Computed values

Calculations on Ru2Pt (space group R32) with WC yield a density of states within about 0.2 eV of the Fermi level of 1.060 states/eV per atom.
With LDA (VWN), we obtain for ReSnSe4 (space group P2/m) (at 1.5 GPa) a density of states within about 0.2 eV of the Fermi level of 0.631 states/eV per atom and a largest spin moment on one atom of 0.000 μB.
Calculations on wurtzite boron phosphide with DFT-PBE yield a computed smallest direct gap of 2.746 eV. As measured, BP (F-43m) has a smallest direct gap of 4.25 eV (film, photo- and electroreflectance).
Calculations on GeSi2N4 (space group Pm) (+1.2% biaxial strain in the (001) plane) with DFT-PBEsol yield a lattice constant a of 7.850 Å, a lattice constant b of 3.003 Å, a lattice constant c of 7.731 Å, a density of 3.901 g/cm³, a mean distance to the nearest neighbour of 1.760 Å and a shortest distance from N to its first shell of neighbours of 1.723 Å.